DFT results

With LDA, we obtain for gallium(III) phosphide a Poisson's ratio from the Hill-averaged bulk and shear moduli of 0.241, a longitudinal wave velocity of the polycrystalline aggregate of 6.245 km s⁻¹, a polycrystalline shear wave velocity of 3.648 km s⁻¹ and an elastic-constant Debye temperature T_D of 445.9 K. In the lab, it shows a Poisson's ratio of 0.31 (single crystal), a longitudinal speed of sound of 6.32 km/s (298 K), a transverse speed of sound of 3.75 km/s and a Debye temperature of 446 K (300 K).
Calculations on the (1 1 0) facet of orthorhombic tridymite (silicon dioxide) (C2221) (d_slab = 13.2 Å) with PBEsol+D3 yield a calculated minimum direct band gap of 1.628 eV. Experiment gives bulk SiO2 (P42/mnm) an optical gap of 8.75 eV (single crystal, 290 K, optical absorption threshold).
Calculations on the (11-20) surface of Ga5P2As3 (R3m) (7.9 Å film) with HSEsol yield a calculated minimum direct band gap of 2.207 eV. In experiments on bulk GaAs0.6P0.4 (alloy, F-43m), the band gap is 1.91 eV (300 K).
Calculations on PtPdSi (P-62m) with PET-OMat-S (machine-learned potential) yield an average volume per atom of 14.8 A^3/atom.
With r²SCAN, we obtain for the (11-20) surface of NbVC (P3m1) (6.0 Å film) a work function Φ of 3.33 eV.
With PBE+D3(BJ), we obtain for a two-dimensional (2D) nanosheet of rhombohedral bismuth triselenide (R-3m) (2 ML) a calculated minimum direct band gap of 0.538 eV. As measured, Bi2Se3 (tetradymite-type layered, R-3m) has an optical gap of 0.82 eV (few layers, film, 2 layers, optical absorption).
Calculations on GdPd2P2(1 0 0) surface (I4/mmm) (d_slab = 8.2 Å) with r²SCAN (remark: doubtful) yield a density of electronic states g(E) within roughly 0.2 eV on either side of the Fermi level of 0.425 states/eV per atom and a spin polarisation of the electronic states near the Fermi level of 23.48 %.
With PBE, we obtain for a neutral V_Nb center (site 2 of 3) in ordered Ta0.25Nb0.75P (Pm) (32-atom supercell, elemental reference states) a formation energy E_f of 2.26 eV.
With PBEsol, we obtain for magnesium orthosilicate(0 1 0) surface (Pbam) (d_slab = 4.4 Å) a surface energy of 1.87 J/m2.
Calculations on HfNbZrTiO8 (Pm) with PBEsol yield a mean interatomic distance between hafnium and its 7 nearest neighbouring atoms of 2.129 Å and a mean interatomic distance between niobium and its 7 nearest neighbouring atoms of 2.089 Å.
Calculations on a neutral V_Zr center in Hf2ZrSe3Te3 (P3m1) (supercell size: 36 atoms) with r²SCAN yield a density of electronic states g(E) within roughly 0.4 eV on either side of the Fermi level of 0.209 states/eV per atom.
Calculations on a neutral Si_Ge center in ordered Ge1.5Si1.5N4 (P-6) (supercell size: 28 atoms) with HSE06 yield a calculated max. energy gap near E_F of 4.744 eV and a calculated energy separation between the highest filled and lowest empty states of 4.744 eV.
With PBEsol+D3(BJ), we obtain for a Ba_Rb center in rubidium chloride (Cmmm) (biaxial ε_∥ = -1.2% on (110), 25% Ba) (remark: doubtful) a total spin moment per cell of 0.313 Bohr magnetons and a max. atomic spin moment m_s of 0.241 Bohr magnetons.
With PET-OMat-S (machine-learned potential), we obtain for Ti12BCSi4 (P-62m) an average volume per atom of 14.5 A^3/atom.
Calculations on Fe4Co2NiPd (Pmma) with PBEsol yield a mean interatomic distance between palladium and its 12 nearest neighbouring atoms of 2.555 Å.
With HSE06@PBE, we obtain for the (001) surface of diamond cubic Si (Fd-3m) (8.2 Å film, hydrogen-capped) an ionization potential (IP) of 5.51 eV.
With PBE, we obtain for ZrNi4As2 (P42/mnm) a density of electronic states g(E) within roughly 0.4 eV on either side of the Fermi level of 0.729 states/eV per atom.
With PBE0@PBE, we obtain for In2GaAl2PAs4 (Cm) a calculated E_gap of 1.87 eV.
Calculations on a Sb_Se center in manganese(II) selenide (R-3m) (sublattice concentration 1/14) with PBEsol (remark: doubtful) yield a total spin moment per cell of 0.002 Bohr magnetons and a max. atomic spin moment m_s of 3.957 Bohr magnetons.
With revPBE, we obtain for MnCoP (P-62m) a magnetic moment of 0.98 μB per atom. Experiment gives MnCoP (Pnma) a saturation moment per atom of 1.01 μB (powder, magnetization).
With PBE, we obtain for the (100) surface of Nb4V2C3N3 (C2/m) (9.1 Å film) (remark: doubtful: it includes the strain energy of another functional's geometry) a surface energy of 2.27 J/m2.
Calculations on a Ta_V center in VRu2Fe (Fm-3m) (12.5% Ta-doped) with PBEsol yield a density of electronic states g(E) within roughly 0.4 eV on either side of the Fermi level of 0.940 states/eV per atom, a spin polarisation of the electronic states near the Fermi level of -16.96 %, a total spin moment per cell of 33.61 Bohr magnetons and a max. atomic spin moment m_s of 2.940 Bohr magnetons.
With HSEsol, we obtain for chalcopyrite magnesium silicon nitride a calculated max. energy gap near E_F of 4.661 eV and a calculated energy separation between the highest filled and lowest empty states of 4.661 eV. Experiment gives MgSiN2 (Pna21) a band gap of 5.6 eV (X-ray emission and absorption).
Calculations on bismuth-I(11-20) surface (d_slab = 9.0 Å) with PBEsol (remark: doubtful) yield a density of electronic states g(E) within roughly 0.2 eV on either side of the Fermi level of 0.266 states/eV per atom.